First-principles data

[DFT-HSE06] GeSiO4 [I-4]: calculated min. direct gap = 6.852 eV
[DFT-HSE06] Rb2PdOSe [Imm2], +3.6% shear strain between [010] and [001]: calculated min. direct gap = 2.798 eV, total energy per atom referenced to zero strain = 0.564 meV/atom, tangential stress = 0.204 GPa
[evGW0@r2SCAN] gamma-InSe [R3m], at 1.5 GPa: calculated min. direct gap = 1.364 eV; vs experimental value: InSe (rhombohedral, R3m) at ambient pressure: smallest direct gap = 1.35 eV
[GW (G₀W₀@PBEsol)] rock-salt BaO [Fm-3m]: calculated min. direct gap = 3.197 eV; vs experimental value: smallest direct gap = 3.98 eV (NaCl type, single crystal, 2 K, direct gap at X point)
[DD-RSH-CAM] SrLa2SnO6 [R-3]: calculated min. direct gap = 7.104 eV
[DFT-r2SCAN] LiIBr2 [P63/mmc]: calculated min. direct gap = 0.986 eV
[GW (G₀W₀@r2SCAN)] rhombohedral ScZn₃InO₆ [R3m, rhombohedral]: calculated min. direct gap = 3.066 eV
[DFT-PBEsol] AlGa3N4 [Pmm2]: calculated min. direct gap = 2.202 eV; vs experimental value: AlGa3N4 (alloy, P63mc): band gap = 3.95 eV (film, 106 nm, 300 K, spectroscopic ellipsometry)
[HSE06@PBE] LiBeP [P4/nmm]: calculated min. direct gap = 2.314 eV
[DFT-HSE06] Li3Mg2BiO6 [C2/m]: calculated min. direct gap = 4.143 eV
[DFT-HSE06] monoclinic ZnCdSSe [Cm, monoclinic], ε_biax = -1% in the (001) plane: calculated min. direct gap = 2.134 eV; vs experimental value: Cd0.5Zn0.5S0.5Se0.5 (wurtzite, P63mc): band gap = 2.43 eV (film, 300 K, optical transmission)
[DFT-PBEsol] trigonal ZrTi₂Pt₃Si₃ [P3m1, trigonal], ε_biax = +1% in the (0001) plane: calculated min. direct gap = 1.366 eV
[DD-RSH-CAM] hexagonal LiBeN [P6₃/mmc, hexagonal]: calculated min. direct gap = 5.877 eV
[DFT-HSE06] rhombohedral CdGaAsSe [R3m, rhombohedral]: calculated min. direct gap = 0.981 eV, m_h* (harmonic average over directions) = 0.138 m₀
[DFT-HSE06] monoclinic Al₄NPAs₂ [Pm, monoclinic]: calculated min. direct gap = 0.415 eV, m_h* (harmonic average over directions) = 0.394 m₀
[WC] rock salt PbTe [Fm3̄m, cubic], under uniaxial strain of +2.25% in the [110] direction: calculated min. direct gap = 0.703 eV; vs experimental value: unstrained PbTe (rocksalt, Fm-3m): smallest direct gap = 0.32 eV (300 K, direct)
[DFT-PBEsol] orthorhombic CsScTe₂ [Ama2, orthorhombic]: calculated min. direct gap = 1.488 eV
[DFT-HSE06] tetragonal GeSi₃ [P4̄m2, tetragonal], uniaxial strain ∥ [100]: +2.4%, transverse dimensions constant: calculated min. direct gap = 1.004 eV
[DFT-HSE06] Ca4SSe3 [Cmmm]: calculated min. direct gap = 3.066 eV
[HISS] orthorhombic LuSBr [Pmmn, orthorhombic], in the TbSBr lattice: calculated min. direct gap = 4.498 eV
[DFT-HSE06] SrSnHgO2Cl2 [Cm]: calculated min. direct gap = 3.546 eV
[DFT-PBEsol] tetragonal InGaAl₂N₄ [P4̄2m, tetragonal], ε_biax = +1.6% in the (110) plane: calculated min. direct gap = 1.652 eV
[GW (G₀W₀@r2SCAN)] delafossite AgInO₂ [R3̄m, rhombohedral], under uniaxial strain of -1.2% in the [11̄00] direction: calculated min. direct gap = 2.487 eV; vs experimental value: unstrained AgInO2 (3-layer polytype, R-3m): smallest direct gap = 3.0 eV (powder, diffuse reflectance)
[DSH+SOC] HfTiRuPtSb2 [Cc], +0.8% uniaxial strain along [010]: calculated min. direct gap = 1.455 eV